Computed values

- tetragonal GeO2, biaxial ε∥ = +2.4%, (001) plane: DFT-PBE mean electronic relative permittivity 4.535, long-wavelength refractive index (mean over directions) 2.130 [measured: unstrained GeO2 (P42/mnm): electronic permittivity = 4.1 (in the basal plane); unstrained GeO2 (tetragonal, rutile, P42/mnm): refractive index = 2.05]
- trirutile MgSb2O6: DFT-PBEsol (remark: doubtful) mean electronic relative permittivity 4.217, long-wavelength refractive index (mean over directions) 2.054 [measured: refractive index = 1.885 (bystromite, at 589 nm)]